DFT (PBEsol) predicts that brownmillerite barium indate (under uniaxial strain of +1% in the [010] direction) has an atomic volume of 16.9 Å^3/atom. In experiments on unstrained Ba2In2O5 (Ima2), the volume is 16.97 Å³/atom (diffraction).

r2SCAN meta-GGA predicts that Ti5Co2 [C2/c, no. 15] has an atomic volume of 15.3 Å^3/atom.

r2SCAN meta-GGA gives NiAs-type BaO [P63/mmc] (-1% biaxial strain in the (10-10) plane) an atomic volume of 20.3 Å^3/atom.

PET-OMAD-S (machine-learned potential) gives Ta5V2 [I4/mmm, no. 139] an atomic volume of 16.4 Å^3/atom.

LDA+SOC gives La2Pd4GaAl3 [P-4m2] an atomic volume of 18.7 Å^3/atom.

vdW-DF3-opt2 predicts that ZrCo2Sb2 [P-3m1] (at 1.5 GPa) has an atomic volume of 18.0 Å^3/atom.

DFT (PBEsol) gives Rh4Ni3PtGe4 [P-43m, no. 215] an atomic volume of 14.6 Å^3/atom.

DFT (PBEsol) predicts that Nb6FeSb2 [P-62m, no. 189] has an atomic volume of 17.7 Å^3/atom.

DFT (PBEsol) predicts that Co2Al3 [I4/mmm, no. 139] (under 1.5 GPa) has an atomic volume of 12.0 Å^3/atom.

MS2 predicts that NbPt6Ga [P4/mmm] has an atomic volume of 15.0 Å^3/atom.

PET-MAD-S 1.6 (machine-learned potential) predicts that ordered PbHgS0.5Se1.5 [P3m1, no. 156] has an atomic volume of 33.4 Å^3/atom.

DFT (PBEsol) gives Ti3Mo2Cu [P-3m1, no. 164] an atomic volume of 14.8 Å^3/atom.